Relaxed structures from a DFT study of interstitial Mo in Te (P3121)

They can include metastable forms and reference structures, such as a clean host or a free molecule. Learned potentials proposed many of the starting structures, and made any amorphous part.

A periodic cell (MoTe54, charge +3, atomic moments summing to 0.9 μB), relaxed in r2SCAN+rVV10 with forces of up to 0.12 eV/Å left:
55
Lattice="-13.4167 0 0 -6.7084 -11.6192 0 -6.7084 3.8731 11.8911" pbc="T T T"
Te -2.938 -4.932 0.016
Mo -14.748 -6.592 1.544
Te -10.029 -3.869 1.943
Te -12.269 0.013 1.942
Te -7.77 -0.013 1.912
Te -7.777 -7.73 1.968
Te -5.59 -3.895 1.959
Te -14.526 -3.788 1.969
Te -3.261 -0.036 1.953
Te -16.886 -7.956 2.16
Te -12.237 -7.619 2.172
Te -11.771 -2.827 3.906
Te -7.346 -2.802 3.861
Te -9.482 0.953 3.945
Te -5.016 0.991 3.898
Te -14.02 1.075 3.911
Te -9.486 -6.683 3.958
Te -16.351 -2.789 3.99
Te -18.654 -6.56 4.168
Te -13.932 -6.637 4.221
Te -22.976 -8.845 5.943
Te -18.576 -8.806 5.949
Te -7.317 -4.969 5.853
Te -16.273 -4.917 5.947
Te -18.445 -1.105 5.903
Te -9.565 -1.148 5.928
Te -14.02 -1.044 5.923
Te -14.099 -8.969 6.025
Te -11.705 -4.879 6.011
Te -18.799 -3.885 7.799
Te -21.211 -7.754 7.907
Te -12.253 -7.774 7.918
Te -16.729 -7.731 7.913
Te -14.41 -3.843 7.924
Te -16.63 -0.005 7.896
Te -12.246 0.018 7.899
Te -7.737 0.038 7.856
Te -9.932 -3.852 7.962
Te -20.583 -2.702 9.623
Te -14.025 -6.62 9.835
Te -18.441 1.035 9.812
Te -14.017 1.047 9.85
Te -9.463 1.131 9.765
Te -22.974 -6.719 9.87
Te -18.44 -6.729 9.894
Te -16.219 -2.855 9.865
Te -11.735 -2.842 9.934
Te -20.698 -4.663 11.722
Te -11.876 -5.02 11.795
Te -18.512 -1.055 11.825
Te -7.319 2.87 11.804
Te -16.275 -4.932 11.889
Te -14.065 -1.097 11.852
Te -16.28 2.774 11.869
Te -11.775 2.769 11.863

A periodic cell (MoTe54, charge +3, atomic moments summing to 1 μB), relaxed in r2SCAN+rVV10 with forces of up to 0.15 eV/Å left:
55
Lattice="-13.4167 0 0 -6.7084 -11.6192 0 -6.7084 3.8731 11.8911" pbc="T T T"
Te -18.37 -8.81 0.014
Te -7.359 -4.87 0.017
Te -11.713 -4.832 0.01
Te -5.068 -1.054 0.014
Te -14.095 -8.906 0.141
Te -9.532 -1.078 0.125
Te -12.149 -7.606 1.897
Te -7.759 -7.7 1.964
Te -14.371 -3.881 1.968
Te -9.921 -3.811 1.981
Te -5.618 -3.819 2.011
Te -12.262 0.002 1.998
Te -3.258 0.055 1.968
Te -16.756 -7.652 2.121
Te -7.791 -0.087 2.083
Te -9.504 -6.651 3.905
Te -13.961 -6.607 3.899
Te -11.839 -2.856 3.889
Te -16.196 -2.823 3.872
Te -7.334 -2.683 3.949
Te -14.016 1.087 3.94
Te -4.981 1.153 3.916
Te -18.557 -6.668 4.048
Te -9.568 1.025 3.98
Te -12.048 -5.137 5.644
Te -16.303 -4.953 5.91
Te -14.064 -1.034 5.934
Te -4.994 -0.959 5.899
Te -18.538 -8.828 6.021
Te -14.028 -8.808 5.984
Te -22.898 -8.741 5.955
Te -7.365 -4.845 6.015
Te -9.553 -1.097 5.96
Te -18.762 -3.837 7.758
Te -9.895 -3.831 7.808
Te -12.256 -7.704 7.913
Te -21.088 -7.642 7.896
Te -14.524 -3.87 7.886
Te -12.289 0.043 7.947
Te -16.648 0.094 7.907
Te -7.717 0.127 7.883
Te -16.714 -7.728 7.951
Te -20.357 -2.408 9.652
Te -22.892 -6.591 9.848
Te -11.764 -2.862 9.848
Te -16.221 -2.801 9.843
Te -9.509 1.012 9.848
Te -18.418 1.17 9.844
Te -18.455 -6.676 9.926
Te -13.983 -6.696 9.906
Te -14.023 1.13 9.888
Mo -22.492 -3.664 10.434
Te -22.976 -1.216 11.83
Te -16.284 -4.911 11.889
Te -20.733 2.787 11.887

A periodic cell (MoTe54, charge +1, atomic moments summing to 0.9 μB), relaxed in r2SCAN+rVV10:
55
Lattice="-13.4167 0 0 -6.7084 -11.6192 0 -6.7084 3.8731 11.8911" pbc="T T T"
Te -9.51 -8.877 0.045
Te -11.736 -4.885 0.029
Te -2.891 -4.914 0
Te -0.654 -1.07 0.038
Te -18.509 -8.827 0.053
Te -7.378 -4.962 0.06
Te -5.118 -1.062 0.094
Te -9.486 -1.004 0.062
Te -16.407 -7.665 1.822
Te -12.017 -7.811 1.895
Te -7.703 -7.753 2.035
Te -14.48 -3.927 1.993
Te -5.559 -3.855 2.041
Te -9.964 -3.819 2.016
Te -3.238 -0.069 2.05
Te -12.302 0.003 1.991
Te -7.637 0.066 1.957
Te -9.635 1.11 3.82
Te -13.755 -6.685 3.916
Te -18.601 -6.661 4.029
Te -9.512 -6.717 3.956
Te -16.239 -3.021 3.982
Te -11.76 -2.772 3.951
Te -7.318 -2.762 3.969
Te -13.999 1.011 4.011
Te -4.994 0.99 3.965
Mo -16.174 -7.854 4.476
Te -13.894 -8.803 5.894
Te -22.959 -8.793 6.003
Te -16.407 -5.202 5.972
Te -11.723 -4.811 6.018
Te -7.462 -4.84 6.011
Te -18.498 -1.091 5.999
Te -14.066 -1.143 6.01
Te -9.553 -0.917 5.997
Te -18.362 -8.688 6.074
Te -21.241 -7.676 7.99
Te -12.26 -7.622 8.032
Te -14.467 -3.945 7.962
Te -19.016 -3.849 7.951
Te -9.969 -3.768 7.974
Te -12.315 -0.073 7.987
Te -16.718 0.002 7.972
Te -7.789 0.093 7.968
Te -16.677 -7.651 8.153
Te -22.99 -6.647 9.946
Te -16.227 -2.905 9.895
Te -20.677 -2.767 9.912
Te -11.845 -2.848 9.931
Te -14.042 1.001 9.937
Te -18.459 1.096 9.922
Te -9.602 1.096 9.91
Te -18.513 -6.627 10.038
Te -14.038 -6.617 9.992
Te -20.555 -4.955 11.881

A periodic cell (MoTe54, charge +3, net moment 1 μB), relaxed in HSE06:
55
Lattice="-13.4167 0 0 -6.7084 -11.6192 0 -6.7084 3.8731 11.8911" pbc="T T T"
Te -11.774 -4.932 0.032
Te -16.115 -4.837 0.021
Te -5.035 -1.025 0.079
Mo -16.353 -10.067 0.335
Te -9.495 -1.16 0.267
Te -12.11 0.057 1.941
Te -12.352 -7.781 2.037
Te -7.894 -7.764 1.985
Te -16.822 -7.747 1.965
Te -10.02 -4.1 2.045
Te -5.459 -3.931 1.953
Te -14.417 -3.808 2.019
Te -3.252 0.019 2.018
Te -7.911 0.138 2.152
Te -7.166 -2.981 3.911
Te -16.18 -2.8 3.945
Te -13.923 1.13 3.912
Te -14.053 -6.757 3.959
Te -9.632 -6.84 3.95
Te -11.668 -2.942 3.968
Te -4.925 1.009 4.014
Te -9.701 1.011 4.129
Te -18.701 -6.66 4.155
Te -14.11 -8.845 5.926
Te -20.586 -5.011 5.899
Te -11.826 -4.962 5.942
Te -13.944 -0.949 5.89
Te -22.876 -8.871 5.993
Te -16.228 -4.846 5.963
Te -18.398 -1.032 6.003
Te -18.624 -8.752 6.086
Te -9.529 -1.092 6.053
Te -12.356 -7.812 7.843
Te -21.142 -7.734 7.933
Te -18.886 -3.873 7.944
Te -14.53 -3.805 7.92
Te -10.035 -3.819 7.885
Te -12.247 0.069 7.926
Te -16.726 -7.743 7.955
Te -16.661 -0.019 7.976
Te -7.755 0.016 7.984
Te -23.255 -6.564 9.616
Te -13.964 -6.711 9.849
Te -20.737 -2.806 9.778
Te -11.7 -2.617 9.779
Te -18.416 -6.783 9.927
Te -16.258 -2.861 9.895
Te -18.363 1.028 9.938
Te -13.941 1.024 9.922
Te -9.454 1.075 9.94
Te -20.659 -4.959 11.75
Te -11.88 -4.669 11.819
Te -16.273 -4.956 11.886
Te -13.928 -1.071 11.869
Te -20.615 2.906 11.856

A periodic cell (MoTe54, charge +1, net moment 1 μB), relaxed in HSE06:
55
Lattice="-13.4167 0 0 -6.7084 -11.6192 0 -6.7084 3.8731 11.8911" pbc="T T T"
Te -11.768 -4.938 0.024
Te -2.896 -4.791 0.045
Te -5.456 -3.888 1.811
Te -12.213 -7.772 1.941
Te -7.821 -7.786 1.947
Te -9.967 -3.9 1.948
Te -7.727 0.033 1.885
Te -16.664 -7.744 1.962
Te -14.479 -3.809 1.97
Te -12.245 0.037 1.956
Te -3.421 -0.02 1.989
Te -7.193 -2.768 3.695
Te -9.549 -6.809 3.9
Te -18.378 -6.749 3.914
Te -13.875 -6.649 3.906
Te -16.189 -2.921 3.942
Te -11.635 -2.843 3.917
Te -5.135 0.935 3.947
Te -13.987 1.002 3.907
Te -9.41 1.033 3.874
Te -7.274 -4.687 5.793
Te -18.458 -8.774 5.915
Te -9.591 -8.842 5.913
Te -13.926 -8.651 5.919
Te -16.083 -4.988 5.909
Te -11.626 -4.829 5.929
Te -14.008 -1.054 5.901
Te -18.637 -1.287 5.963
Te -9.607 -0.934 6.024
Mo -7.672 -2.442 7.418
Te -18.874 -3.947 7.799
Te -21.256 -7.779 7.861
Te -16.75 -7.731 7.908
Te -12.211 -7.708 7.933
Te -14.441 -3.867 7.902
Te -16.914 -0.097 7.908
Te -12.334 0.02 7.897
Te -7.913 0.222 7.979
Te -9.898 -3.94 8.073
Te -18.503 -6.666 9.819
Te -16.22 -2.904 9.837
Te -14.085 0.998 9.826
Te -22.91 -6.797 9.879
Te -13.947 -6.685 9.874
Te -11.724 -2.739 9.925
Te -18.52 0.976 9.891
Te -9.69 1.157 10.005
Te -20.773 -2.573 10.053
Te -13.958 -1.072 11.787
Te -11.83 2.893 11.849
Te -20.705 -4.935 11.873
Te -16.235 -4.949 11.855
Te -11.721 -4.827 11.871
Te -16.239 2.798 11.872
Te -7.285 2.902 11.888

A periodic cell (MoTe54), relaxed in HSE06:
55
Lattice="-13.4167 0 0 -6.7084 -11.6192 0 -6.7084 3.8731 11.8911" pbc="T T T"
Te -11.659 -4.905 0.054
Te -5.479 -3.905 1.81
Te -14.47 -3.844 1.935
Te -12.247 0.027 1.945
Te -7.752 0.099 1.897
Te -12.265 -7.764 1.952
Te -7.814 -7.778 1.966
Te -16.679 -7.672 1.952
Te -9.902 -3.864 1.987
Te -3.433 -0.035 1.995
Te -7.199 -2.768 3.678
Te -9.572 -6.822 3.898
Te -18.401 -6.689 3.911
Te -13.914 -6.633 3.914
Te -16.18 -2.931 3.914
Te -11.667 -2.858 3.901
Te -13.979 0.999 3.901
Te -9.437 1.081 3.855
Te -5.126 0.868 3.982
Te -7.263 -4.649 5.778
Te -9.596 -8.845 5.903
Te -18.464 -8.735 5.913
Te -13.958 -8.649 5.914
Te -16.122 -4.945 5.934
Te -11.623 -4.818 5.948
Te -14.017 -1.059 5.894
Te -9.598 -1.022 5.944
Te -18.687 -1.356 6.018
Mo -7.743 -2.497 7.443
Te -21.254 -7.765 7.845
Te -16.779 -7.711 7.925
Te -12.232 -7.714 7.926
Te -14.387 -3.866 7.905
Te -16.899 -0.117 7.884
Te -12.321 0.006 7.88
Te -7.984 0.174 7.926
Te -18.898 -3.902 8.023
Te -9.862 -3.945 8.07
Te -14.08 0.986 9.811
Te -22.913 -6.774 9.86
Te -18.525 -6.686 9.86
Te -13.952 -6.688 9.878
Te -16.119 -2.879 9.857
Te -11.751 -2.755 9.899
Te -18.494 0.961 9.869
Te -20.483 -2.562 10.01
Te -9.707 1.123 9.975
Te -13.991 -1.072 11.774
Te -20.768 -4.899 11.886
Te -16.22 -4.93 11.866
Te -11.722 -4.809 11.869
Te -9.581 -0.992 11.86
Te -16.228 2.832 11.869
Te -11.843 2.856 11.878
Te -7.295 2.888 11.879

A periodic cell (MoTe54, charge -1, net moment 1 μB), relaxed in HSE06:
55
Lattice="-13.4167 0 0 -6.7084 -11.6192 0 -6.7084 3.8731 11.8911" pbc="T T T"
Te -9.499 -8.774 0.018
Te -11.814 -4.918 0.027
Te -7.289 -4.87 0.03
Te -18.547 -9.133 0.071
Te -14.14 -9.008 0.145
Te -9.478 -0.667 0.053
Mo -16.375 -9.981 1.726
Te -7.746 -7.721 1.99
Te -14.505 -3.843 1.982
Te -10.076 -3.85 1.981
Te -5.585 -3.83 2.026
Te -7.531 0.001 2.003
Te -3.14 -0.04 1.958
Te -12.284 -7.768 2.053
Te -12.023 0.111 2.122
Te -16.638 -7.443 2.215
Te -9.499 -6.719 3.925
Te -4.927 0.983 3.922
Te -13.912 -6.73 4.006
Te -16.198 -2.834 3.959
Te -11.753 -2.843 3.958
Te -7.318 -2.75 3.954
Te -13.881 1.104 3.992
Te -18.571 -6.586 4.111
Te -9.538 1.358 4.29
Te -22.913 -8.764 5.908
Te -13.942 -8.812 6.01
Te -18.589 -8.619 6.043
Te -11.779 -4.929 5.965
Te -16.204 -4.831 6.001
Te -7.379 -4.839 5.971
Te -9.59 -1.148 6.001
Te -18.445 -1.023 5.984
Te -13.949 -0.924 5.966
Te -21.122 -7.731 7.857
Te -10.016 -3.878 7.941
Te -7.835 -0.076 7.929
Te -12.184 -7.788 8.023
Te -16.642 -7.695 7.971
Te -19.08 -3.874 7.993
Te -14.443 -3.832 7.979
Te -16.743 0.023 7.97
Te -12.2 0.019 7.981
Te -22.841 -6.567 9.747
Te -14.066 -6.946 9.913
Te -18.378 -6.801 9.941
Te -16.192 -2.851 9.909
Te -9.606 0.903 9.859
Te -18.533 1.004 9.918
Te -13.93 1.046 9.918
Te -11.707 -3.07 10.012
Te -20.775 -2.938 9.974
Te -7.391 2.628 11.804
Te -9.588 -1.073 11.885
Te -11.574 2.745 11.887

A periodic cell (MoTe54, charge -2), relaxed in HSE06:
55
Lattice="-13.4167 0 0 -6.7084 -11.6192 0 -6.7084 3.8731 11.8911" pbc="T T T"
Te -18.534 -9.171 0.013
Te -9.488 -8.785 0.006
Te -11.81 -4.887 0.024
Te -7.307 -4.849 0.032
Te -4.93 -1.115 0.033
Te -9.467 -0.61 0.032
Te -14.124 -9.074 0.156
Mo -16.356 -9.975 1.71
Te -14.55 -3.838 1.946
Te -3.03 -0.089 1.921
Te -12.263 -7.755 2.03
Te -7.728 -7.727 1.974
Te -10.064 -3.799 1.966
Te -5.617 -3.82 2.056
Te -11.929 0.152 2.102
Te -16.667 -7.46 2.181
Te -7.514 0.068 2.278
Te -9.489 -6.721 3.911
Te -16.22 -2.849 3.949
Te -11.762 -2.752 3.907
Te -13.888 1.083 3.935
Te -13.86 -6.672 3.976
Te -7.346 -2.785 4.008
Te -4.753 1.018 3.953
Te -18.589 -6.651 4.096
Te -9.28 1.315 4.254
Te -22.9 -8.779 5.898
Te -11.783 -4.866 5.928
Te -13.982 -0.918 5.942
Te -18.532 -8.728 5.987
Te -13.844 -8.71 6.026
Te -16.242 -4.851 5.978
Te -7.395 -4.894 6.006
Te -9.658 -1.164 6.042
Te -18.396 -0.956 5.998
Te -21.121 -7.741 7.875
Te -10.065 -3.837 7.93
Te -16.628 -7.74 7.961
Te -19.098 -3.89 8.016
Te -14.462 -3.839 7.957
Te -7.9 -0.08 7.962
Te -12.231 0.038 7.994
Te -16.702 0.069 8.009
Te -12.165 -7.729 8.059
Te -22.875 -6.571 9.723
Te -18.364 -6.844 9.929
Te -11.798 -3.055 9.95
Te -16.19 -2.853 9.897
Te -9.731 0.862 9.868
Te -18.558 1.029 9.937
Te -13.973 1.09 9.928
Te -14.095 -6.978 9.95
Te -20.789 -2.987 10.013
Te -7.455 2.531 11.822
Te -9.702 -1.123 11.857

A periodic cell (MoTe54, charge -3, net moment 1 μB), relaxed in HSE06:
55
Lattice="-13.4167 0 0 -6.7084 -11.6192 0 -6.7084 3.8731 11.8911" pbc="T T T"
Te -9.467 -8.686 0.032
Te -5.034 -8.644 0.039
Te -16.225 -4.924 0.004
Te -0.6 -0.963 0.029
Te -14.336 -9.228 0.17
Te -9.804 -4.072 1.737
Te -12.439 -7.765 1.93
Te -7.698 -7.618 1.94
Te -5.364 -3.76 1.911
Te -7.713 0.127 1.926
Te -14.422 -3.891 2.003
Te -12.192 0.058 2.028
Te -3.28 0.135 2.023
Te -16.702 -7.657 2.063
Te -7.152 -2.431 3.674
Te -9.567 -6.583 3.812
Te -11.998 -2.87 3.94
Te -16.164 -2.794 3.937
Te -9.545 0.848 3.909
Te -14.08 -6.875 3.975
Te -18.474 -6.548 3.952
Te -13.933 1.142 3.963
Te -4.924 1.162 3.991
Mo -9.395 -3.729 4.313
Te -11.578 -4.769 5.838
Te -9.564 -1.362 5.79
Te -7.572 -5.144 5.889
Te -18.486 -8.625 5.963
Te -16.227 -4.797 5.979
Te -5.133 -1.033 6.006
Te -14.089 -0.827 6.032
Te -23.059 -8.919 6.054
Te -14.048 -8.925 6.074
Te -19.33 -3.781 7.783
Te -12.121 0.092 7.887
Te -21.377 -7.873 8.011
Te -12.237 -7.731 7.954
Te -16.773 -7.594 7.968
Te -14.493 -3.735 7.958
Te -16.8 -0.055 7.999
Te -9.825 -3.664 8.147
Te -7.572 0.181 8.128
Te -13.906 1.096 9.829
Te -13.947 -6.716 9.909
Te -18.499 -6.565 9.905
Te -20.958 -2.847 9.888
Te -16.285 -2.788 9.895
Te -11.717 -2.734 9.947
Te -18.661 0.859 9.939
Te -9.505 1.052 9.912
Te -23.071 -7.012 9.992
Te -18.906 -1.511 11.834
Te -16.498 2.156 11.757
Te -13.79 -0.944 11.858
Te -11.761 2.989 11.886

A periodic cell (MoTe54, charge +4), relaxed in HSE06:
55
Lattice="-13.4167 0 0 -6.7084 -11.6192 0 -6.7084 3.8731 11.8911" pbc="T T T"
Te -16.106 -4.857 0.039
Te -11.78 -4.917 0.036
Te -5.072 -1.03 0.075
Mo -16.328 -10.077 0.251
Te -9.539 -1.12 0.281
Te -12.072 0.083 1.933
Te -16.813 -7.878 1.981
Te -12.378 -7.792 2.006
Te -7.9 -7.768 1.986
Te -10.024 -4.091 2.047
Te -5.465 -3.931 1.952
Te -14.415 -3.798 2.03
Te -3.293 0.016 2.012
Te -7.902 0.19 2.148
Te -9.637 -6.816 3.926
Te -14.059 -6.75 3.941
Te -7.168 -2.966 3.905
Te -11.659 -2.925 3.984
Te -16.191 -2.8 3.953
Te -4.957 1.009 4.015
Te -13.961 1.136 3.973
Te -9.701 1.066 4.126
Te -18.755 -6.605 4.209
Te -22.867 -8.892 5.938
Te -14.093 -8.835 5.902
Te -20.579 -5.012 5.886
Te -11.828 -4.964 5.937
Te -13.953 -0.955 5.915
Te -16.217 -4.842 5.975
Te -18.409 -1.029 6.018
Te -18.618 -8.738 6.087
Te -9.548 -1.059 6.076
Te -21.089 -7.803 7.844
Te -12.332 -7.792 7.827
Te -18.869 -3.871 7.942
Te -14.52 -3.806 7.934
Te -10.025 -3.838 7.899
Te -12.261 0.069 7.941
Te -16.713 -7.75 7.96
Te -16.658 -0.013 7.971
Te -7.758 0.037 7.994
Te -23.238 -6.538 9.602
Te -20.742 -2.81 9.769
Te -11.695 -2.653 9.819
Te -18.423 -6.798 9.915
Te -13.929 -6.716 9.866
Te -16.263 -2.854 9.896
Te -13.959 1.03 9.938
Te -18.353 1.059 9.956
Te -9.452 1.068 9.963
Te -20.65 -4.995 11.715
Te -11.874 -4.74 11.819
Te -16.275 -4.958 11.884
Te -13.921 -1.091 11.866
Te -20.574 2.9 11.871

A periodic cell (MoTe54, charge +4), relaxed in HSE06:
55
Lattice="-13.4167 0 0 -6.7084 -11.6192 0 -6.7084 3.8731 11.8911" pbc="T T T"
Te -16.113 -4.873 0.038
Te -11.787 -4.936 0.037
Te -5.088 -1.039 0.079
Mo -16.325 -10.067 0.298
Te -9.505 -1.143 0.294
Te -12.099 0.06 1.927
Te -16.825 -7.816 1.959
Te -12.368 -7.781 2.002
Te -7.895 -7.764 1.996
Te -10.033 -4.095 2.038
Te -5.464 -3.947 1.96
Te -14.417 -3.809 2.024
Te -3.307 0.017 2.008
Te -7.891 0.17 2.168
Te -14.068 -6.757 3.929
Te -9.637 -6.807 3.933
Te -7.165 -2.955 3.899
Te -11.663 -2.926 3.983
Te -16.19 -2.805 3.953
Te -4.952 1.024 4.03
Te -13.959 1.124 3.964
Te -9.718 1.043 4.126
Te -18.775 -6.587 4.215
Te -14.104 -8.842 5.907
Te -20.592 -4.998 5.898
Te -11.838 -4.972 5.933
Te -13.949 -0.96 5.921
Te -22.858 -8.865 5.953
Te -16.212 -4.85 5.976
Te -18.402 -1.032 6.01
Te -18.643 -8.733 6.093
Te -9.523 -1.067 6.062
Te -12.344 -7.796 7.821
Te -21.073 -7.758 7.893
Te -14.505 -3.819 7.929
Te -10.037 -3.832 7.883
Te -12.236 0.076 7.931
Te -16.721 -7.758 7.961
Te -18.846 -3.866 7.951
Te -16.662 -0.002 7.96
Te -7.746 0.042 7.994
Te -23.215 -6.571 9.586
Te -20.719 -2.8 9.759
Te -11.686 -2.642 9.798
Te -18.426 -6.793 9.922
Te -13.956 -6.728 9.857
Te -16.258 -2.862 9.888
Te -13.936 1.022 9.93
Te -18.361 1.053 9.973
Te -9.462 1.054 9.959
Te -20.63 -4.961 11.708
Te -11.882 -4.706 11.811
Te -16.274 -4.954 11.882
Te -13.923 -1.098 11.866
Te -20.598 2.877 11.861

A periodic cell (MoTe54, charge -4), relaxed in HSE06:
55
Lattice="-13.4167 0 0 -6.7084 -11.6192 0 -6.7084 3.8731 11.8911" pbc="T T T"
Te -9.424 -8.702 0.044
Te -11.982 -5.114 0.039
Te -9.772 -1.272 0.039
Te -16.348 -5.17 0.128
Te -14.019 -1.151 0.06
Te -14.185 -8.997 0.186
Te -18.526 -8.884 0.15
Te -5.456 -3.701 1.825
Te -12.436 -7.663 1.935
Te -10.156 -4.006 1.906
Te -16.811 -7.707 2.017
Te -7.619 -7.69 2.007
Te -14.616 -3.882 2.001
Te -12.208 -0.207 2.003
Te -7.81 -0.038 2.004
Te -3.277 0.111 1.975
Te -7.323 -2.587 3.598
Te -11.909 -2.957 3.849
Te -9.434 -6.657 3.921
Te -14.107 -6.614 3.94
Te -9.533 1.173 3.874
Te -4.922 1.173 3.932
Te -18.497 -6.674 4.009
Te -16.243 -2.822 3.991
Te -13.838 0.939 3.995
Te -9.482 -1.322 5.556
Te -11.838 -4.992 5.898
Te -7.289 -4.83 5.901
Te -14.065 -8.776 5.963
Te -22.897 -8.699 5.998
Te -16.287 -4.933 5.976
Te -13.816 -1.09 5.969
Te -18.339 -0.829 6.005
Te -18.407 -8.999 6.139
Te -9.812 -4.07 7.786
Te -19.07 -3.637 7.807
Te -11.806 0.025 7.826
Te -12.289 -7.635 7.929
Te -14.419 -3.822 7.924
Te -7.415 0.36 7.881
Te -21.254 -7.645 8.038
Te -16.762 -7.579 7.975
Mo -9.472 -1.434 8.036
Te -16.457 0.221 8.075
Te -20.942 -2.602 9.675
Te -11.499 -2.567 9.671
Te -9.42 0.859 9.743
Te -13.929 -6.69 9.938
Te -18.502 -6.57 9.906
Te -16.118 -2.819 9.886
Te -13.984 1.351 9.925
Te -18.244 1.14 10.012
Te -22.984 -6.75 10.058
Te -13.883 -0.801 11.737
Te -11.794 2.929 11.855

A periodic cell (MoTe54, charge +2), relaxed in HSE06:
55
Lattice="-13.4167 0 0 -6.7084 -11.6192 0 -6.7084 3.8731 11.8911" pbc="T T T"
Te -11.775 -4.968 0.033
Te -5.01 -1.014 0.06
Te -9.525 -1.196 0.283
Mo -16.443 -10.066 0.363
Te -12.059 0.049 1.919
Te -12.427 -7.826 2.001
Te -7.872 -7.743 1.994
Te -16.751 -7.638 1.952
Te -10.016 -4.141 2.048
Te -5.481 -3.901 1.965
Te -14.421 -3.816 2.005
Te -3.234 0.018 2.012
Te -7.912 0.093 2.123
Te -7.189 -2.99 3.941
Te -16.167 -2.805 3.941
Te -13.889 1.165 3.89
Te -14.042 -6.764 3.982
Te -9.613 -6.841 3.969
Te -18.57 -6.737 4.05
Te -11.658 -2.978 3.971
Te -4.916 0.987 4.004
Te -9.664 0.962 4.116
Te -14.103 -8.863 5.934
Te -20.647 -5.024 5.943
Te -13.926 -0.904 5.873
Te -22.864 -8.843 6.033
Te -18.561 -8.77 6.036
Te -11.801 -4.979 5.962
Te -16.231 -4.857 5.951
Te -18.395 -1.056 5.997
Te -9.529 -1.138 6.058
Te -12.357 -7.818 7.848
Te -16.726 -7.724 7.929
Te -18.956 -3.898 7.941
Te -14.521 -3.801 7.906
Te -10.016 -3.819 7.911
Te -12.247 0.122 7.912
Te -21.229 -7.68 8.02
Te -16.666 -0.032 7.972
Te -7.761 -0.001 7.973
Te -23.367 -6.557 9.723
Te -20.76 -2.842 9.82
Te -11.712 -2.608 9.772
Te -18.405 -6.758 9.915
Te -13.948 -6.675 9.855
Te -16.233 -2.856 9.887
Te -18.369 0.998 9.938
Te -13.95 1.093 9.903
Te -9.449 1.107 9.901
Te -20.726 -5.048 11.759
Te -20.596 2.93 11.841
Te -16.248 -4.934 11.886
Te -11.863 -4.612 11.856
Te -13.93 -1.015 11.864
Te -22.841 -0.925 11.886

A periodic cell (MoTe54, charge +2, net moment 4 μB), relaxed in HSE06:
55
Lattice="-13.4167 0 0 -6.7084 -11.6192 0 -6.7084 3.8731 11.8911" pbc="T T T"
Te -9.56 -8.791 0.009
Te -11.714 -4.895 0.009
Te -7.307 -4.921 0.004
Te -14.037 -1.074 0.026
Te -9.459 -1.068 0.009
Te -5.086 -1.051 0.05
Te -16.744 -7.66 1.77
Te -12.145 -7.859 1.881
Te -7.644 -0.028 1.9
Te -7.837 -7.772 1.992
Te -14.492 -3.884 1.969
Te -9.989 -3.861 1.99
Te -5.553 -3.848 1.964
Te -3.305 -0.052 2.016
Te -12.312 -0.048 1.987
Te -18.461 -6.642 3.844
Te -13.774 -6.794 3.927
Te -9.536 -6.747 3.945
Te -16.213 -2.917 3.934
Te -11.726 -2.862 3.945
Te -7.257 -2.848 3.942
Te -9.519 0.789 3.859
Te -5.02 0.945 3.967
Te -13.971 0.961 3.978
Mo -16.159 -8.139 4.415
Te -7.309 -4.884 5.949
Te -13.873 -8.809 5.967
Te -9.563 -8.794 5.964
Te -18.348 -8.718 6.024
Te -16.269 -4.965 5.954
Te -11.7 -4.867 5.983
Te -18.471 -1.074 5.988
Te -14.02 -1.104 5.966
Te -9.494 -1.132 6.04
Te -21.235 -7.741 7.914
Te -18.986 -3.881 7.929
Te -14.511 -3.91 7.928
Te -12.28 -0.088 7.943
Te -16.72 -0.013 7.946
Te -7.77 0.028 7.939
Te -9.993 -3.837 7.95
Te -12.141 -7.659 8.08
Te -16.74 -7.643 8.078
Te -22.924 -6.769 9.887
Te -16.221 -2.868 9.878
Te -11.804 -2.92 9.879
Te -20.673 -2.828 9.88
Te -18.415 1.013 9.912
Te -13.978 0.976 9.886
Te -9.524 1.052 9.866
Te -18.517 -6.696 9.975
Te -13.944 -6.702 9.961
Te -11.879 -5.068 11.789
Te -20.722 -4.901 11.869
Te -9.52 -0.978 11.85

A periodic cell (MoTe54, charge +2, net moment 2 μB), relaxed in HSE06 with forces of up to 0.11 eV/Å left:
55
Lattice="-13.4167 0 0 -6.7084 -11.6192 0 -6.7084 3.8731 11.8911" pbc="T T T"
Te -9.568 -8.795 0.011
Te -11.712 -4.9 0.006
Te -7.319 -4.936 0.011
Te -9.456 -1.073 0.019
Te -0.632 -1.07 0.009
Te -5.124 -1.031 0.084
Te -16.658 -7.667 1.708
Te -12.119 -7.854 1.87
Te -7.644 -0.013 1.909
Te -7.83 -7.779 1.985
Te -14.49 -3.891 1.973
Te -9.979 -3.865 1.995
Te -5.57 -3.842 1.971
Te -3.298 -0.063 2.027
Te -12.337 -0.033 1.977
Te -18.398 -6.767 3.76
Te -9.621 0.846 3.827
Te -13.804 -6.773 3.892
Te -9.525 -6.747 3.946
Te -11.722 -2.855 3.946
Te -7.255 -2.862 3.949
Te -16.217 -2.977 3.956
Te -5.014 0.943 3.964
Te -13.976 0.972 3.993
Mo -16.195 -8.145 4.417
Te -13.915 -8.8 5.919
Te -7.308 -4.901 5.947
Te -22.974 -8.797 5.96
Te -16.266 -5.037 5.98
Te -11.71 -4.836 5.99
Te -18.472 -1.085 5.987
Te -14.025 -1.114 5.978
Te -9.491 -1.066 6.037
Te -18.278 -8.675 6.098
Te -21.244 -7.74 7.918
Te -18.979 -3.886 7.919
Te -14.517 -3.909 7.937
Te -9.982 -3.829 7.949
Te -16.712 -0.017 7.94
Te -7.766 0.057 7.939
Te -12.221 -7.647 8.039
Te -12.301 -0.118 7.964
Te -16.681 -7.622 8.155
Te -22.933 -6.785 9.883
Te -16.232 -2.868 9.874
Te -11.806 -2.919 9.89
Te -20.659 -2.84 9.868
Te -18.412 1.007 9.906
Te -13.988 0.957 9.896
Te -9.525 1.093 9.86
Te -18.522 -6.679 10.002
Te -13.957 -6.675 9.967
Te -11.861 -5.061 11.808
Te -9.528 -0.941 11.84
Te -20.636 -4.939 11.853
